According to HSE06 with spin–orbit coupling, AgO8V3 (P21/m, #11) has a undoped conductivity over relaxation time (best conducting, 900 K) of 0.00012 ×10¹⁸ per Ω m s, a undoped conductivity over relaxation time (second, 900 K) of 1.6e-05 ×10¹⁸ per Ω m s and a undoped conductivity over relaxation time (third, 900 K) of 7.3e-06 ×10¹⁸ per Ω m s.
At the r²SCAN+rVV10 level, Ag5Au2Te4 (C2/m, #12) shows a field gradient Vzz (Au) of 26.6 ×10²¹ V/m², a field gradient's asymmetry (Au) of 0.08, a quadrupole coupling size (Au) of 352 MHz and a highest NQR line (Au) of 176 MHz.
At the DFT-r2SCAN level, Al4IrSi2Sr (P4/mmm, #123) shows a field gradient Vzz (Ir) of -7.56 ×10²¹ V/m² and a field gradient's asymmetry (Ir) of 0.00.
At the DFT-r2SCAN level, HfPd2Pt (I4/mmm, #139) shows a field gradient Vzz (Pt) of -31.2 ×10²¹ V/m² and a field gradient's asymmetry (Pt) of 0.00.
According to r²SCAN+rVV10, La3GaN (Cmcm) has an energy of formation of -0.9 eV/atom.
According to DFT-r2SCAN, MnIrSi (P-62m) has a field gradient's asymmetry (Mn) of 0.49, a field gradient Vzz (Ir) of 9.21 ×10²¹ V/m² and a field gradient's asymmetry (Ir) of 0.62.
According to r²SCANh, ErSi (Cmcm, #63) has an energy of formation of -0.9 eV/atom.
According to DFT-r2SCAN, CuO12P2Rb2V2 (P21/c, #14) has a rms displacement along one axis at 298 K (Rb) of 0.149 Å, a rms displacement along one axis at 298 K (Cu) of 0.092 Å, a rms displacement along one axis at 298 K (V) of 0.093 Å, a rms displacement along one axis at 298 K (P) of 0.084 Å and a rms displacement along one axis at 298 K (O) of 0.122 Å.
At the G₀W₀@r²SCAN level, kesterite Cu2GeSe4Zn (on the r2SCAN structure) shows a calculated band gap of 0.9 eV. Measurements on Cu2GeSe4Zn (I-4) find a band gap of 1.38 eV (powder, diffuse reflectance).
According to DFT-r2SCAN, BaCuSe3Ti (Cmcm, #63) has a mean spins with what they induce (Ti) of 1 μB.
At the r²SCAN+rVV10 level, IrN2SnSr5 (P4/mmm, #123) shows a field gradient Vzz (Ir) of -71.6 ×10²¹ V/m², a field gradient's asymmetry (Ir) of 0.00, a quadrupole coupling size (Ir) of 1414 MHz and a highest NQR line (Ir) of 707 MHz.
According to DFT-r2SCAN, the 193Ir Mössbauer spectrum of Ba3Ir2NbO9 (P63/mmc) has a quadrupole splitting (Ir) of 3.43 mm/s, a field gradient Vzz (Ir) of 22.2 ×10²¹ V/m² and a field gradient's asymmetry (Ir) of 0.03.
According to DFT-r2SCAN, Ni2Pd9Zn (P4/mmm, #123) has a resistivity times mean free path along worst axis of 10.1 ×10⁻¹⁶ Ω m² and a spin polarisation of current of 29 %.
According to DFT-r2SCAN, Sc2ZrS (R3m) has an electrons outside the atoms per formula unit of 0.07.
According to r²SCAN with spin–orbit coupling, IrMnRh6 (P4/mmm, #123) has a magnetic anisotropy constant of 0.96 MJ/m³ and a magnetic anisotropy energy of 0.66 meV per magnetic atom.
At the DFT-r2SCAN level, gold-197 Mössbauer spectra of AuMgZn (P63/mmc, #194) shows a quadrupole splitting (Au) of 2.12 mm/s, a field gradient Vzz (Au) of 20.0 ×10²¹ V/m² and a field gradient's asymmetry (Au) of 0.00.